Computed values

Hartree-Fock run on zinc blende magnesium selenide (F-43m), chromium substituting for magnesium (Cr_Mg), 12.5% Cr (remark: doubtful: differences from other cells or methods may come from unequal k-meshes, smearings or other settings) finished: calculated largest gap near EF = 8.687 eV, calculated HOMO-LUMO energy gap ΔEHL = 8.687 eV; vs expt.: undoped MgSe (zinc blende, F-43m): band gap = 4.05 eV (300 K)
vdW-DF2 run on MgGaAlSe2Te2 (P1), Bi substituting for Se (site 1 of 2), 1 in 10 (remark: doubtful) finished: calculated largest gap near EF = 0.619 eV
HSE run on Ti2FePtSb2 (Fdd2) finished: calculated largest gap near EF = 1.595 eV, calculated HOMO-LUMO energy gap ΔEHL = 1.595 eV
LDA run on cubic strontium cobalt tantalum oxide (Sr2CoTaO6) (Fm-3m) finished: calculated largest gap near EF = 0.459 eV, calculated HOMO-LUMO energy gap ΔEHL = 0.459 eV
r²SCAN0 run on rhombohedral bismuth ferrite (R3c), zirconium substituting for iron (Zr_Fe), 1 in 8 (remark: doubtful) finished: calculated largest gap near EF = 1.833 eV
PBE0 run on NaMnBi (P4/nmm) finished: calculated largest gap near EF = 1.795 eV, calculated HOMO-LUMO energy gap ΔEHL = 1.795 eV, largest atomic spin magnetic moment = 4.430 μB; vs expt.: ordered moment = 4.58 μB (PbFCl type, for Mn, extrapolated to 0 K)
GGA-PBEsol run on triclinic TlHSnF6 (P1) finished: calculated largest gap near EF = 3.995 eV, calculated HOMO-LUMO energy gap ΔEHL = 3.995 eV
HSE06@PBE run on Mo5Se8Te2, neutral tellurium-on-selenium antisite (Te_Se) (site 4 of 8) in a sheet, 30-atom cell finished: calculated largest gap near EF = 1.789 eV, calculated HOMO-LUMO energy gap ΔEHL = 1.789 eV
HSE run on tetragonal Al2AsBi (I-42d), neutral arsenic-on-aluminum antisite (As_Al), 32-atom cell finished: calculated largest gap near EF = 0.334 eV, calculated HOMO-LUMO energy gap ΔEHL = 0.334 eV
HSE run on orthorhombic silica (SiO2) (Ibam), selenium substituting for oxygen (Se_O) (site 1 of 2), 4.17% Se finished: calculated largest gap near EF = 5.438 eV, calculated HOMO-LUMO energy gap ΔEHL = 5.438 eV; vs expt.: undoped SiO2 (amorphous, fused silica): band gap = 9.0 eV (298 K)
DD-r²SCANH run on chalcopyrite silver gallium sulfide, bismuth substituting for gallium (Bi_Ga), 1 in 8 finished: calculated largest gap near EF = 2.272 eV, calculated HOMO-LUMO energy gap ΔEHL = 2.272 eV; vs expt.: undoped AgGaS2 (chalcopyrite, I-42d): band gap = 2.7 eV (298 K)
HSE run on tetragonal sodium tantalum nitride (NaTaN2) (I-42d), neutral sodium monovacancy (V_Na), 32-atom cell (remark: doubtful: the run may have ended in a false, metastable or unconverged electronic or spin state) finished: calculated largest gap near EF = 3.335 eV, calculated HOMO-LUMO energy gap ΔEHL = 0.000 eV, largest atomic spin magnetic moment = 0.163 μB
mBEEF run on monoclinic Ge2Sb4Se3Te5 (Cm), bismuth substituting for tellurium (Bi_Te) (site 5 of 5), 1 in 15 finished: calculated largest gap near EF = 0.326 eV, calculated HOMO-LUMO energy gap ΔEHL = 0.000 eV
HSE run on 3R-copper gallium oxide, beryllium substituting for copper (Be_Cu), 14.3% Be finished: calculated largest gap near EF = 1.881 eV, calculated HOMO-LUMO energy gap ΔEHL = 0.000 eV; vs expt.: undoped CuGaO2 (R-3m): band gap = 2.55 eV (powder, optical absorption)
DD-RSH-CAM run on delafossite copper aluminum oxide (R-3m), rhodium substituting for aluminum (Rh_Al), 1 in 7 finished: calculated largest gap near EF = 4.433 eV, calculated HOMO-LUMO energy gap ΔEHL = 4.433 eV
HSE run on hexagonal gadolinium indate (GdInO3) (P63cm), fluorine substituting for oxygen (F_O) (site 4 of 4), 1 in 18 finished: calculated largest gap near EF = 2.721 eV, calculated HOMO-LUMO energy gap ΔEHL = 0.000 eV
B1WC run on monoclinic cadmium mercury selenide (Cd3HgSe4) (Pm) finished: calculated largest gap near EF = 0.999 eV, calculated HOMO-LUMO energy gap ΔEHL = 0.999 eV
r²SCAN run on rhombohedral cesium potassium yttrium iodide (CsK2YI6) (R3) finished: calculated largest gap near EF = 4.024 eV, calculated HOMO-LUMO energy gap ΔEHL = 4.024 eV
BLYP run on rhombohedral barium lanthanum tantalum oxide (Ba2LaTaO6) (R-3) finished: calculated largest gap near EF = 3.831 eV, calculated HOMO-LUMO energy gap ΔEHL = 3.831 eV
BLYP run on rhombohedral KIBr2 (R-3m), neutral iodine-on-bromine antisite (I_Br), 28-atom cell finished: calculated largest gap near EF = 1.669 eV, calculated HOMO-LUMO energy gap ΔEHL = 1.669 eV
DD-PBE0 run on monoclinic CaH2PbO2Br2 (Cm) finished: calculated largest gap near EF = 4.936 eV, calculated HOMO-LUMO energy gap ΔEHL = 4.936 eV
HSE run on monoclinic MgCdSSe (Cm), copper substituting for magnesium (Cu_Mg) (next to 1 S and 3 Se), 1 in 8 finished: calculated largest gap near EF = 1.462 eV, calculated HOMO-LUMO energy gap ΔEHL = 0.000 eV, largest atomic spin magnetic moment = 0.338 μB
B3PW91 run on trigonal gallium aluminum arsenide (GaAl3As4) (P3m1), neutral arsenic monovacancy (V_As) (site 4 of 8), 64-atom cell finished: calculated largest gap near EF = 0.463 eV, calculated HOMO-LUMO energy gap ΔEHL = 0.000 eV; vs expt.: undoped Ga0.25Al0.75As (alloy, F-43m): band gap = 2.0 eV (300 K, indirect, Schottky barrier photoresponse)
HSE run on HfGeO4 (I41/a), V substituting for Ge, 1 in 4 (remark: doubtful) finished: calculated largest gap near EF = 2.939 eV
r²SCAN+rVV10 run on tetragonal Nb2Co2GaBi intermetallic (I-42d), neutral bismuth monovacancy (V_Bi), 24-atom cell finished: calculated largest gap near EF = 0.229 eV, calculated HOMO-LUMO energy gap ΔEHL = 0.000 eV
HSE run on CdZn3S2Se2 (P-4m2), N substituting for S, 1 in 8 finished: calculated largest gap near EF = 2.089 eV, calculated HOMO-LUMO energy gap ΔEHL = 0.000 eV
LDA run on Rb2CuBr3 (Pnma), Cl substituting for Br (site 1 of 3), 1 in 24 finished: calculated largest gap near EF = 1.628 eV, calculated HOMO-LUMO energy gap ΔEHL = 1.628 eV
HSE run on orthorhombic barium hafnium selenide (BaHfSe3) (Cmcm) finished: calculated largest gap near EF = 0.988 eV, calculated HOMO-LUMO energy gap ΔEHL = 0.988 eV
HSE run on monoclinic Ge6S3Se2Te (Cm), phosphorus substituting for selenium (P_Se) (site 2 of 2), 1 in 6 finished: calculated largest gap near EF = 0.274 eV, calculated HOMO-LUMO energy gap ΔEHL = 0.000 eV
HSE run on GaAl7P8 (P-42m), neutral P vacancy (next to 3 Al and 1 Ga), 64-atom cell finished: calculated largest gap near EF = 1.412 eV, calculated HOMO-LUMO energy gap ΔEHL = 0.620 eV, M_tot per cell = 1 μB, largest atomic spin magnetic moment = 0.196 μB
ωB97X run on trigonal WMo2S5Te (P3m1) finished: calculated largest gap near EF = 3.999 eV, calculated HOMO-LUMO energy gap ΔEHL = 3.999 eV
TASK run on rhombohedral sodium scandium sulfide (NaScS2) (R-3m), arsenic substituting for sulfur (As_S), 1 in 14 finished: calculated largest gap near EF = 1.969 eV, calculated HOMO-LUMO energy gap ΔEHL = 0.000 eV